Simulation summary

Task: estimate the DFT (PBEsol) result for ZrNb3AlN5 (Imm2).
Answer: ΔH$_f$ -1.34 eV per atom

In the lab, C6H4Br2O2Se (Pc) shows a = 4.015, b = 11.236 Å (120 K, X-ray diffraction, on the paper's own axes).
Task: estimate the r2SCAN+D3(BJ) result for C$_6$H$_4$Br$_2$O$_2$Se (Pc, monoclinic).
Answer: lattice parameter along the a axis 4.004 Å, b 11.19 Å, cell parameter along the c axis 9.747 Å, crystallographic density D$_x$ 2.782 g/cm^3, ⟨d$_{NN}$⟩ 1.352 Å and conventional unit-cell parameter β 108.5 degrees

Measurements on MgSiP2 (I-42d) find a band gap of 2.34 eV (chalcopyrite, UV-vis-NIR transmittance).
Q: What does HSE06 hybrid DFT give for chalcopyrite magnesium silicon phosphide (I$\bar{4}$2d, tetragonal)?
A: The calculated band gap E$_g$ is 1.99 eV.

Task: estimate the MS2 result for HfZr$_2$TiO$_8$ (C222, orthorhombic) (+3% biaxial strain in the (010) plane).
Answer: calculated minimum vertical band gap 3.046 eV

Task: estimate the DFT-LDA result for a freestanding sheet of SnPbSe$_2$ (remark: doubtful).
Answer: ionisation energy 5.72 eV

Q: What does r2SCAN-L give for CuInBr4 (I-4) (remark: doubtful: it relaxed to a cell whose proportions differ from the given one's by over 8%)?
A: The m$_e$* is 0.42 m0.

Q: What does DFT (PBEsol) give for CuPt$_2$AgAl$_4$ (Pmmm, orthorhombic)?
A: The volume per atom is 14.4 Å³ per atom.

Task: estimate the N12 result for YAgAl (C2/m, monoclinic).
Answer: density of electronic states g(E) within roughly 0.2 eV on either side of the Fermi level 0.612 states/eV per atom and energy per atom referenced to the Imm2 structure 20.26 meV per atom

Task: estimate the r2SCAN meta-GGA result for Pd8Te (I4/mmm) (+2.25% uniaxial strain along [110], other dimensions held).
Answer: density of electronic states g(E) within roughly 0.2 eV on either side of the Fermi level 1.029 states/eV per atom, energy relative to the unstrained structure 4.307 meV per atom and σ (uniaxial, tension positive) 3.816 GPa

Q: What does HSE06 hybrid DFT give for Pb$_3$GeO$_5$ (P$\bar{4}$3m, cubic)?
A: The ΔH$_f$ is -1.21 eV per atom.

Task: estimate the PET-OMat-S (machine-learned potential) result for Ta4SnC2As (P-6m2).
Answer: bulk modulus 181 GPa

Task: estimate the PET-OMat-S (machine-learned potential) result for Cu2SnSiP4 (I-4).
Answer: isotropic shear modulus μ (Hill approximation) 22.44 GPa, Hill-averaged Young's modulus 61.56 GPa, elastic stiffness coefficient c$_{11}$ 94.41 GPa, elastic stiffness coefficient c$_{12}$ 76.18 GPa, elastic stiffness coefficient c$_{13}$ 67.97 GPa and elastic stiffness coefficient c$_{33}$ 106.5 GPa